First-principles data

PbFBr (space group Cmcm, #63)
functional: vdW-DF-cx
remark: doubtful
hole effective mass mh* harmonically averaged over directions: 0.569 m_e

Zn2HgSe3 (space group P1)
functional: PET-OMat-S (machine-learned potential)
Voigt–Reuss–Hill shear modulus: 19.59 GPa
polycrystalline Young's modulus (Hill): 50.97 GPa
ν_VRH: 0.301
polycrystalline longitudinal elastic wave velocity vl: 3.197 km/s
polycrystalline shear wave velocity: 1.706 km/s
elastic Debye temperature θD: 198.5 K

Zn3Ni6V2Ta (space group Cmmm, #65)
functional: PET-OMat-S (machine-learned potential)
bulk modulus B0: 175 GPa

CoAgK2Cl6 (space group P-3m1, #164)
functional: PET-OMat-S (machine-learned potential)
remark: without LO-TO splitting
maximum zone-center phonon frequency (no LO-TO splitting): 319 1/cm

ordered Cd0.5Zn0.5Se0.25Te0.75 (space group Pmm2, #25)
functional: HSE06
relative energy E_rel (reference: Fmm2 ordering): 2.572 meV/atom

Ga4CuIr3La2 (space group P-4m2, #115), -2% biaxial strain parallel to (110)
functional: optB88-vdW
calculated band gap: 0.0 eV

PtAu7 (space group I4/mmm, #139)
functional: EAM (force field)
Voigt–Reuss–Hill shear modulus: 28.47 GPa
polycrystalline Young's modulus (Hill): 80.88 GPa
elastic constant C11: 192.2 GPa
elastic constant C12: 162.2 GPa
elastic constant C13: 157.6 GPa
elastic constant C33: 185.2 GPa

C4H3N3 (space group Pc, #7), P = 1.5 GPa
functional: r²SCAN+D3(BJ)
longest C bond length in the first coordination shell: 1.402 Å
volume strain εV: -8.769 %

Pb2CGe (space group R3m, #160)
functional: r2SCAN
electronic density of states near the Fermi level (within about 0.2 eV): 0.225 states/eV per atom
average vF: 5.654 10⁵ m/s

NiFr2H4 (space group I4/mmm, #139), P = 4.5 GPa
functional: PBEsol
remark: doubtful
hole effective mass mh* harmonically averaged over directions: 5.153 m_e

beta-BBO (BaB2O4)
functional: r2SCAN
remark: without LO-TO splitting
maximum zone-center phonon frequency (no LO-TO splitting): 1549 1/cm

NbN (space group I41md)
functional: rev-vdW-DF2
elastic constant C33: 617.5 GPa
elastic constant C44: 210.9 GPa
ν_VRH: 0.206
polycrystalline longitudinal elastic wave velocity vl: 8.842 km/s
polycrystalline shear wave velocity: 5.378 km/s
elastic Debye temperature θD: 795.2 K
observed: NbN (hexagonal epsilon-NbN, P63/mmc): Poisson's ratio = 0.272 (ceramic, 300 K, ultrasonic interferometry), longitudinal speed of sound = 8.77 km/s (ceramic, 300 K, ultrasonic interferometry), transverse speed of sound = 4.91 km/s (ceramic, 300 K, ultrasonic interferometry); NbN (phase not stated): Debye temperature = 309 K

BiGaPt2Hf2 (space group P-4m2, #115)
functional: PET-OMat-S+D3(BJ) (machine-learned potential)
mean atomic volume: 21 Å³/atom

V5AgC2 (space group Immm)
functional: r2SCAN
calculated band gap: 0.0 eV

cubic HfO2 (space group Fm-3m, #225)
functional: HSE06
calculated band gap: 5.4 eV
observed: HfO2 (phase not stated): band gap = 5.6 eV (approximate, gate dielectric)

Ag2Y3La (space group P4/mmm, #123)
functional: PBEsol
electronic density of states near the Fermi level (within about 0.2 eV): 1.149 states/eV per atom

Al4CuCoTi2 (space group R-3m, #166)
functional: SevenNet-l3i5 (machine-learned potential)
lowest zone-center optical phonon frequency (negative if imaginary): 72.49 1/cm

Ti6MoCu (space group Cmmm)
functional: HSE06
remark: doubtful: it includes the strain energy of another functional's geometry
relative energy E_rel (reference: I4/mmm ordering): 1.067 meV/atom

Pt3Pd3Si8 (space group P2/m, #10)
functional: PET-OMat-S (machine-learned potential)
mean atomic volume: 16 Å³/atom

alpha-SnS, +0.8% biaxial strain parallel to (001)
functional: LC-ωPBE
calculated minimum direct band gap: 5.952 eV
observed: unstrained SnS (orthorhombic, Pnma): smallest direct gap = 1.3 eV (bulk)

NbTa2Fe3 (space group P4/mmm)
functional: r2SCAN
elastic constant C13: 140.2 GPa
elastic constant C33: 314.4 GPa
elastic constant C44: 70.32 GPa
largest atomic spin magnetic moment: 1.699 μB
ν_VRH: 0.330
polycrystalline longitudinal elastic wave velocity vl: 5.011 km/s

AgNCO (space group P21/m, #11)
functional: RS-DDH+SOC
calculated band gap: 5.5 eV

TiCuBaH6 (space group F-43m, #216)
functional: LDA
electronic density of states near the Fermi level (within about 0.2 eV): 0.808 states/eV per atom
spin polarisation in the vicinity of the Fermi level: 93.75 %
largest atomic spin magnetic moment: 0.816 μB

Mg5Ca2Si3 (space group P4mm, #99)
functional: r2SCAN
mean atomic volume: 23 Å³/atom

CS2 (space group P42/mnm), +1.5% biaxial strain in the (001) plane
functional: rVV10
remark: doubtful
conduction-band effective mass: 1.04 m_e

Sc2Pt6B (space group Fm-3m), on the lattice of Sc2Ni6B
functional: LDA
electronic density of states near the Fermi level (within about 0.2 eV): 0.890 states/eV per atom

TaP (space group I41md), +3% biaxial strain in the (100) plane
functional: vdW-DF-cx
calculated band gap: 0.0 eV
observed: unstrained TaP (I41md): band gap = 0 eV (metallic, no gap)

Al6AgCo5 (space group Cmmm, #65)
functional: PBEsol
electronic density of states near the Fermi level (within about 0.4 eV): 0.516 states/eV per atom
spin polarisation in the vicinity of the Fermi level: 13.44 %
largest atomic spin magnetic moment: 0.455 μB

Pr2O2S (space group P-3m1, #164)
functional: MGGAC
largest atomic spin magnetic moment: 1.863 μB

IrLaSiP (space group P4/nmm, #129)
functional: HSE06
elastic constant C33: 180.8 GPa
elastic constant C44: 46.09 GPa
ν_VRH: 0.249
polycrystalline longitudinal elastic wave velocity vl: 5.057 km/s
polycrystalline shear wave velocity: 2.923 km/s
elastic Debye temperature θD: 357.2 K

ordered CoZnSn0.5Si0.5 (space group Amm2, #38)
functional: MACE-MPA-0 (machine-learned potential)
remark: without LO-TO splitting
maximum zone-center phonon frequency (no LO-TO splitting): 299 1/cm

BaPO3 (space group Fm-3m, #225)
functional: r2SCAN
hole effective mass mh* harmonically averaged over directions: 0.793 m_e